First-principles data

compound, symmetry, case, functional, remark, result, measured
(102) IrSi surface, No. 62, "outer planes as cut: Si/Ir/Ir/Si at depths of 0.0/0.6/1.1/1.7 Å, axes: 5.6 × 3.3 × 6.3 Å", r2SCAN+rVV10//rev-vdW-DF2, not checked against measurements, work function φ 4.97 eV, IrSi (Pnma): work function = 5.08 eV (photoemission in UHV)
(101) NiSi surface, No. 62, "outer planes as cut: Si/Si/Si/Si at depths of 0.0/0.6/1.4/2.0 Å, axes: 5.2 × 3.4 × 5.6 Å", RPBE//rev-vdW-DF2, not checked against measurements, work function φ 4.69 eV, NiSi (Pnma): work function = 4.82 eV
Rh2Si, Pnma, "(001) surface, outer planes as cut: Rh/Si/Rh/Rh at depths of 0.0/0.3/0.9/1.7 Å, axes: 5.5 × 3.9 × 7.4 Å", RPBE//rev-vdW-DF2, not checked against measurements, work function φ 4.58 eV, -
(100) TiSi surface, No. 62, "outer planes as cut: Ti/Ti/Si/Si at depths of 0.0/1.0/1.8/2.4 Å, axes: 6.5 × 3.6 × 5.0 Å", rev-vdW-DF2, not checked against measurements, work function φ 3.88 eV, -
Ru(0001) with Ir on 1/4 of the lattice sites of the first layer, -, -, RPBE, the added element's arrangement is assumed, work function φ 4.96 eV, -
(430) NiAl surface, No. 221, "vicinal of (110), no reconstruction, lowest-energy step termination at mid-range μ in PBEsol, lowest CN = 8 (Al), Al step excess of +0.5 atoms per period over bulk and terrace contributions", DFT (PBEsol), not checked against measurements, work function φ 4.58 eV, "NiAl (CsCl structure (B2), Pm-3m): work function = 4.81 eV ((110) face, photoemission low-energy cutoff)"
Co, P63/mmc, "(01-18) surface, unreconstructed, vicinal to (0001)", DFT (PBEsol), not checked against measurements, work function φ 4.77 eV, Co (phase not stated): work function = 5 eV (clean surface in vacuum)
(553) CoSi2 surface, -, "unreconstructed fluorite lattice, miscut from (111), terraces capped by a whole Si-Co-Si triple layer, second most favourable edge in PBEsol with chemical potentials halfway between their limits, 4-coordinate Si as the most undercoordinated atom, 1 additional Si atom per repeat compared with the bulk and terraces", RPBE on rescaled PBEsol geometries, not checked against measurements, work function φ 4.99 eV, -
(111) Ni2Si surface, No. 62, "outer planes as cut: Si/Si/Ni2/Si at depths of 0.0/0.2/0.4/0.6 Å, axes: 5.0 × 3.7 × 7.0 Å", optB88-vdW//rev-vdW-DF2, not checked against measurements, work function φ 4.90 eV, Ni2Si (Pnma): work function = 4.94 eV
(110) RhSi surface, No. 62, "outer planes as cut: Rh2/Si/Si/Rh2 at depths of 0.0/0.5/0.9/1.4 Å, axes: 5.6 × 3.1 × 6.4 Å", RPBE//rev-vdW-DF2, not checked against measurements, work function φ 4.31 eV, -
(10-12) WAl5 surface, No. 182, outer planes as cut: Al2/Al2/AlW/Al2 at depths of 0.0/0.5/1.0/1.5 Å, rev-vdW-DF2, not checked against measurements, work function φ 4.39 eV, -
Mo(110) under 3% of biaxial tension, -, -, RPBE, -, work function φ 4.31 eV, -
(111) MoSi2 surface, No. 139, "C11b structure, 16.3 Å slab exposing Si on both surfaces, cut through a 0.37 Å interplanar gap, relaxed with 1×1 periodicity", DFT (r2SCAN), -, work function φ 4.46 eV, MoSi2 (I4/mmm): work function = 4.73 eV
(10-11) VSi2 surface, No. 180, outer planes as cut: Si2/Si/VSi/V at depths of 0.0/0.6/1.1/1.7 Å, rev-vdW-DF2, not checked against measurements, work function φ 5.12 eV, VSi2 (P6222): work function = 3.2 eV (298 K)
Ir(111) with Mg on 1/4 of the lattice sites of the first layer, -, -, DFT (PBEsol), the added element's arrangement is assumed, work function φ 4.89 eV, -
Rh, No. 225, "cleavage along a (111) plane doped with Si at Rh sites, Γ_Si = 4.0 nm⁻² (1 per 4 primitive 2D cells), cell charge q = 0, cut between atomic planes spaced by 2.19 Å, post-cleavage state with Si on the geometry-optimized surface", DFT (r2SCAN), -, work function φ (of the face with Si) 5.00 eV, -